Calculated properties

Na2Li4V2O7 (C2, #5) / r2SCAN / largest local spin magnetic moment μ_spin 0.970 μB
Li2NiCr3O8 (R-3m) / PBE+U / largest local spin magnetic moment μ_spin 2.240 μB
CoGeSb (Pbca, #61) / PBE / largest local spin magnetic moment μ_spin 0.000 μB
TiFeO3 (R3m, #160) / PBE / largest local spin magnetic moment μ_spin 3.433 μB / hole effective mass (harmonic mean over directions) 1.060 m_0 [measured: TiFeO3 (R-3): ordered moment 4 μB (for Fe, approximate, neutron diffraction)]
rutile iron difluoride / WC (remark: not the ground state) / largest local spin magnetic moment μ_spin 3.539 μB [measured: ordered moment 4.05 μB (for Fe, at a low temperature)]
HfTi2VO8 (Pmmm, #47), shear strain of +3.6% between the [010] and [001] directions / r2SCAN / largest local spin magnetic moment μ_spin 0.869 μB
NaMnBi (P4/nmm, #129), biaxially strained by -0.75% in the (110) plane / vdW-DF-cx / largest local spin magnetic moment μ_spin 4.150 μB [measured: unstrained NaMnBi (PbFCl type, P4/nmm): ordered moment 4.58 μB (for Mn, extrapolated to 0 K)]
AlFeP2S6, two-dimensional crystal, uniaxially strained by +2.4% along a shortest lattice vector, transverse dimensions unchanged / PBEsol / largest local spin magnetic moment μ_spin 2.693 μB / E_strain 3.982 meV/atom / σ2D (uniaxial, tensile positive) 1.873 N/m
W2MnAlO8 (Pc) / PBE+U / largest local spin magnetic moment μ_spin 4.570 μB
KCoAlF6 (Imma, #74) / PBE+U / largest local spin magnetic moment μ_spin 2.800 μB
Pb3V2O7 (Ccce, #68) / r2SCAN / largest local spin magnetic moment μ_spin 0.970 μB
Ca2NiB6O12 (R-3) / PBE+U / largest local spin magnetic moment μ_spin 1.810 μB
Ta3CrSe8, sheet / PBE (remark: doubtful) / largest local spin magnetic moment μ_spin 1.862 μB
Co2TiWO8 (Amm2, #38), in the unit cell of Co2ZrWO8 / PBEsol / largest local spin magnetic moment μ_spin 2.849 μB
NiAs-type MnSe (P63/mmc), +2% biaxial strain in the (0001) plane / PBEsol / largest local spin magnetic moment μ_spin 4.091 μB
Cr2OSI2 (Pmm2, #25) / HSEsol / largest local spin magnetic moment μ_spin 3.148 μB
NaLaCo2F8 (I422, #97) / r2SCAN / largest local spin magnetic moment μ_spin 2.750 μB
NbVO4 (Cmmm), +2.25% biaxial strain in the (001) plane / PBE (remark: not the ground state) / largest local spin magnetic moment μ_spin 1.180 μB
CdMnO2 (C2/m), -0.8% uniaxial strain along [100] / PBE / largest local spin magnetic moment μ_spin 4.359 μB / E_strain 0.286 meV/atom / uniaxial tensile stress (negative in compression) -0.819 GPa
cubic VFeSb, in the unit cell of NbFeSb / WC / largest local spin magnetic moment μ_spin 0.002 μB / Poisson's ratio (Voigt–Reuss–Hill average) 0.332 / longitudinal acoustic velocity (polycrystalline average) 4.876 km s⁻¹ / S-wave velocity of the polycrystalline material 2.444 km s⁻¹ / Debye temperature (elastic) 316.7 K
Na2LiCoF6 (P2_1/c, #14) / PBE+U / largest local spin magnetic moment μ_spin 3.270 μB
ordered Na0.5Li0.5MnO2 (Pmm2, #25) / rSCAN / largest local spin magnetic moment μ_spin 3.703 μB
alpha-cobalt sulphate, ferromagnetic / r2SCAN+rVV10 / largest local spin magnetic moment μ_spin 2.731 μB [measured: CoSO4 (α, Cmcm): ordered moment 3.3 μB (for Co, 4.2 K)]
Cd2Fe2Ta2O9 (P-3c1, #165) / PBE+U / largest local spin magnetic moment μ_spin 3.760 μB
rhombohedral lanthanum iron oxide, biaxially strained by -4.5% in the (0001) plane / PBEsol / largest local spin magnetic moment μ_spin 3.824 μB [measured: unstrained LaFeO3 (orthorhombic perovskite, Pnma): ordered moment 3.9 μB (for Fe)]
Sc2MnGeTe5 (P3m1) / HSE03 / largest local spin magnetic moment μ_spin 4.444 μB
V2GeO4F2 (Pnma), +1% biaxial strain in the (100) plane / HSE06 / largest local spin magnetic moment μ_spin 1.521 μB
dichromium pentafluoride (C2/c, #15) / HSE06 / largest local spin magnetic moment μ_spin 3.044 μB [measured: ordered moment 2.66 μB (for Cr, 2 K, neutron powder diffraction)]
barium manganese trioxide (R3m, #160), biaxially strained by +4.5% in the (0001) plane / optB88-vdW / largest local spin magnetic moment μ_spin 2.523 μB [measured: unstrained BaMnO3 (P63/mmc): ordered moment 1.31 μB (for Mn, 1.7 K, neutron powder diffraction)]
Li2Ni2TiO5 (C2, #5) / PBE+U / largest local spin magnetic moment μ_spin 1.760 μB
Fe5Co4Pd (P4/mmm) / PBE / largest local spin magnetic moment μ_spin 2.891 μB
K2NaFeF6 double perovskite, in the unit cell of Rb2NaFeF6 / PBEsol / largest local spin magnetic moment μ_spin 4.127 μB